DFT results

- Mg₁₅BiTe₁₆ in I4̄3m, cubic: DFT-r2SCAN highest spin magnetic moment among all atomic sites 0.368 Bohr magnetons
- Fe₂P₂O₇ in C2/m, monoclinic: PBEsol+SOC highest spin magnetic moment among all atomic sites 3.609 Bohr magnetons, largest absolute orbital contribution to an atom's magnetic moment 0.039 Bohr magnetons
- Sr₂MnO₃F(100) surface in P4/nmm, tetragonal, 5.7 Å thick: DFT-HSE06 (remark: not the ground state) highest spin magnetic moment among all atomic sites 3.427 Bohr magnetons
- SrGd2Al2O7 in I4/mmm: DFT-r2SCAN highest spin magnetic moment among all atomic sites 6.920 Bohr magnetons
- Ba₂IrBiO₆ in P1̄, triclinic: DFT-HSE06 (remark: doubtful) highest spin magnetic moment among all atomic sites 1.046 Bohr magnetons
- CuZn₂WO₆ in P1, triclinic: AM05 highest spin magnetic moment among all atomic sites 0.529 Bohr magnetons
- MnSb2O6 in P-31m: AM05 highest spin magnetic moment among all atomic sites 4.232 Bohr magnetons [expt.: MnSb2O6 (P321): ordered moment 4.12 μB (for Mn, 6 K, neutron powder diffraction)]
- NbOBrI₂ in C2, monoclinic, neutral iodine monovacancy (VI) (site 1 of 2), calculated in a cell of 30 atoms: DFT-PBEsol (remark: doubtful: differences from other cells or methods may come from unequal k-meshes, smearings or other settings) highest spin magnetic moment among all atomic sites 0.429 Bohr magnetons